Calculated properties

FeS2I [C2/m], +1.5% biaxial strain parallel to (001) / GGA-PBEsol / V/N 20 Å³ per atom
V2CrMo3Mn6 [I4mm], at 1.5 GPa / MACE-MPA-0 (machine-learned potential) / V/N 13 Å³ per atom
Al5N3PAs [R3m] / r2SCAN meta-GGA / V/N 14 Å³ per atom
IrGe [C2/m] / SevenNet-l3i5 (machine-learned potential) / V/N 16 Å³ per atom; vs measured: IrGe (Pnma): volume = 15.37 Å³/atom (diffraction)
Sr3Ta2O3S4 [P6_3] / GGA-PBEsol / V/N 20 Å³ per atom
La3MnAlS7 [P6_3], AFM, alternating (0001) planes / GGA-PBEsol / V/N 22 Å³ per atom
BaSn [R-3m] / GGA-PBEsol / V/N 39 Å³ per atom; vs measured: BaSn (Cmcm): volume = 38.53 Å³/atom (diffraction)
Y3ZnN [P4/mmm] / SCAN+rVV10 / V/N 21 Å³ per atom
NbPt3 [Pmmn], +1% biaxial strain in the (001) plane / GGA-PBEsol / V/N 16 Å³ per atom; vs measured: unstrained NbPt3 (P21/m): volume = 15.35 Å³/atom (diffraction)
Pb4Sn2Se5Te [P3m1], at 2 GPa / MACE-MPA-0 (machine-learned potential) / V/N 29 Å³ per atom
CsRb3P2I10 [Pmm2] / PET-MAD-S 1.6 (machine-learned potential) / V/N 46 Å³ per atom
Pt2Al [Pnma] / GGA-PBEsol / V/N 14 Å³ per atom
LiTiPb2O6 [I4/m] / r2SCAN meta-GGA / V/N 12 Å³ per atom
TaIr [Pnma] / GGA-PBEsol / V/N 16 Å³ per atom; vs measured: TaIr (Pmma): volume = 15.47 Å³/atom (diffraction)
LaFe2Pb [P6_3/mmc] / MACE-MPA-0 (machine-learned potential) / V/N 23 Å³ per atom
Ni2Ag6In [Immm] / HSE06 hybrid DFT / V/N 16 Å³ per atom